When a neutral Hf self-interstitial (Hf_i) in Hf2Zr2CN2 (R3m) (28-atom host supercell) is calculated with DFT (PBEsol), the largest shift of a host atom is 0.253 Å.
When the neutral Cu vacancy (V_Cu) in Au6Cu (R-3m) (28-atom host supercell) is calculated with DFT (PBE), the mean outward shift of the defect site's first shell of neighbours is -0.018 Å and the largest shift of a host atom is 0.038 Å.
In experiments on bulk WP2 (Cmc21), the band gap is 0 eV (a metal, no gap). We ran DFT (PBEsol) on the (010) surface of WP2 (Cmc21) (5.6 Å film) and found that its computed band gap is 0.00 eV.
When the (010) surface of LiAg3Pd2H4 (Amm2) (4.6 Å film) is calculated with r2SCAN meta-GGA, the density of states within about 0.2 eV of the Fermi level is 0.114 states/eV per atom.
When the neutral Au vacancy (V_Au) in YAuO2 (P6_3/mmc) (biaxial ε_∥ = -1.5% on (0001), 32 atoms/cell) is calculated with DFT (PBE), the mean outward shift of the defect site's first shell of neighbours is 0.137 Å and the largest shift of a host atom is 0.137 Å.
When the (100) surface of TiAl (P4/nmm) (5.6 Å film) is calculated with vdW-DF-cx (remark: doubtful: it includes the strain energy of another functional's geometry), the surface energy is 1.87 J/m².
When ordered NiGe0.5Si0.5(010) (Pmc2_1) (film 16.9 angstroms in thickness) is calculated with DFT (PBEsol), the work function is 4.47 eV.
In the lab, TiO2 (P42/mnm) shows a volume of 10.38 Å³/atom (diffraction). We ran Buckingham (force field) on TiO2-II (Pbcn) and found that its volume is 10.0 Å³ per atom.
When ordered In0.5Al0.5N(11-20) (P3m1) (film 10.0 angstroms in thickness) is calculated with DFT (PBEsol), the electron affinity is 4.38 eV.
We ran DFT (PBEsol) on TiGeO4(010) (Cmmm) (film 13.0 angstroms in thickness) and found that its electron affinity is 6.60 eV.
We ran DFT (PBE) on the (100) surface of NiPb3P4 (I-42m) (14.8 Å film) and found that its work function is 4.23 eV.
We ran r2SCAN+D3(BJ) on ZrSnS4 (P2/m) (remark: doubtful: the gap is so narrow that the bands may be inverted) and found that its hole mass (harmonic mean over directions) is 0.641 m_e.
We ran DFT (PBE) on neutral antisite Se on the S sublattice (Se_S) (site 2 of 4) in ordered Mg0.4Zn0.6S0.8Se0.2 (Cm) (30 atoms per supercell, pure elements as reference) (remark: doubtful: it includes the strain energy of another functional's geometry) and found that its defect formation energy is 0.36 eV.
We ran DFT (PBE) on the (11-20) surface of MgHgZnTe3 (P3m1) (9.0 Å film) and found that its computed smallest direct gap is 1.611 eV.
When the (110) surface of PbSnTe2 (P4/mmm) (9.6 Å film) is calculated with CHGNet 0.3.0 (machine-learned potential), the surface energy is 0.07 J/m².
When Pb4SnSeTe4(100) (Imm2) (film 9.1 angstroms in thickness) is calculated with HSE06 hybrid DFT, the ionization potential is 4.85 eV.
Experiment gives SnO2 (P42/mnm) an electron affinity of 4.8 eV. When scrutinyite-type SnO2(100) (film 9.6 angstroms in thickness) is calculated with r2SCAN meta-GGA, the electron affinity is 6.90 eV.
When Sb substituting for Sn in SnMoSe4 (P-6m2) (1 in 4) is calculated with DFT-LDA, the density of states within about 0.4 eV of the Fermi level is 0.352 states/eV per atom.
We ran DFT (PBEsol) on the neutral Sb vacancy (V_Sb) (site 1 of 5) in ordered In0.8Al0.2Sb (Cm) (30-atom host supercell) and found that its computed gap between filled and empty levels is 0.000 eV.
When TaTiGe2Si2 (F222) is calculated with DFT (PBE), the density of states within about 0.4 eV of the Fermi level is 0.296 states/eV per atom.
When orthorhombic MoGe2(010) (film 3.5 angstroms in thickness) is calculated with r2SCAN meta-GGA, the electron affinity is 4.53 eV.
When Zn2NCl (P3m1) is calculated with PBE+D3(BJ) (remark: doubtful), the shear modulus (Hill average) is 16.06 GPa, the Young's modulus (Hill average) is 43.46 GPa, the elastic constant C11 is 131.1 GPa, the elastic constant C12 is 68.94 GPa, the elastic constant C13 is 13.36 GPa and the elastic constant C33 is 56.24 GPa.
Experiment gives unstrained AlSb (zincblende, F-43m) a band gap of 1.58 eV (300 K). When AlSb (P3m1) (+1% biaxial strain in the (0001) plane) is calculated with AM05, the computed widest gap near the Fermi level is 0.768 eV and the computed gap between filled and empty levels is 0.768 eV.
When Hf2Zr3TaN6 (P3m1) is calculated with r2SCAN meta-GGA, the density of states within about 0.4 eV of the Fermi level is 0.274 states/eV per atom.
We ran r2SCAN+rVV10 on a sheet of Sc3Sb5Te12 (remark: doubtful: it includes the strain energy of another functional's geometry) and found that its energy of mixing from Sc2Te3 and Sb2Te3 as such sheets is -7.238 meV/atom.
We ran DFT (PBEsol) on a neutral As vacancy (site 3 of 3) in In6PAs5 (C222) (24-atom cell) and found that its computed gap between filled and empty levels is 0.000 eV.
We ran rVV10 on a sheet of orthorhombic PdS2 (Pbca) (2 layers) and found that its electron affinity is 4.72 eV.
When TaVN2(100) (Imm2) (film 8.6 angstroms in thickness) is calculated with DFT (PBEsol), the density of states within about 0.2 eV of the Fermi level is 0.649 states/eV per atom.
We ran DFT (PBE) on a sheet of HfZrS3Se and found that its electron affinity is 5.14 eV.
When Sb substituting for Ge (site 2 of 2) in CdGeAs2 (Amm2) (1 in 8) is calculated with DFT (PBE), the lattice constant a is 8.538 Å, the lattice constant b is 8.463 Å, the lattice constant c is 12.12 Å, the mean distance from the doped site to its 4 nearest neighbours is 2.712 Å and the change in volume per atom is 1.890 %.
Experimentally, ScAlO3 (GdFeO3-type perovskite, Pnma) has a bulk modulus of 218 GPa (isothermal, from high-pressure compression). When ScAlO3 (R3c) is calculated with SevenNet-l3i5 (machine-learned potential), the bulk modulus is 185 GPa.
We ran PBE0@PBE on In2Si2O7 (C2/m) and found that its computed band gap is 5.47 eV.